DFT results

Li<sub>3</sub>Sb(11-20) surface in P6<sub>3</sub>/mmc, 4.6 Å slab; LDA; mean distance to the nearest neighbour 2.630 Å; distance between the film's outermost nuclei 2.726 Å; shortest distance between two atoms 2.587 Å
FeMn(101) surface in P4/mmm, 11.9 Å slab; LDA (remark: doubtful); work function 5.1 eV
Ge<sub>3</sub>Sn in Pmn2<sub>1</sub>; r²SCAN; density of states within about 0.4 eV of the Fermi level 0.052 states/eV per atom
Ge<sub>2</sub>PBr, Br-site I in a sheet, substitution level 1/8; PBE (remark: doubtful); electron affinity 4.3 eV
rhombohedral Bi; PBE; volume 37 Å³/atom [lab value: volume = 35.38 Å³/atom (diffraction)]
HfO2 in P42/nmc, (100) surface, 9.0 Å film; HSE06@PBE; calculated band gap 4.8 eV [lab value: bulk HfO2 (phase not stated): band gap = 5.68 eV (approximate value)]
As<sub>2</sub>Te<sub>3</sub>, 2D sheet; PBEsol; electron affinity 3.7 eV
LuTaO<sub>4</sub> in P2/c; PET-MAD-S 1.6 (machine-learned potential); volume 12 Å³/atom [lab value: volume = 11.92 Å³/atom (diffraction)]
Y<sub>2</sub>Sc<sub>2</sub>AlN<sub>5</sub> in R3m, N-site S (next to 6 Y), substitution level 1/15; RPBE; calculated gap between filled and empty levels 0.000 eV
GeSiO<sub>4</sub>(001) surface in P2/c, 9.3 Å slab; r²SCAN; ionization potential 7.9 eV
Mo3ReS8 in Pmm2; r2SCAN+rVV10 (remark: doubtful: the cell isn't fully relaxed); density of states within about 0.4 eV of the Fermi level 0.238 states/eV per atom
WC-type NbN(11-20) surface in P-6m2, 8.9 Å slab; PBE; surface energy 2.9 J/m2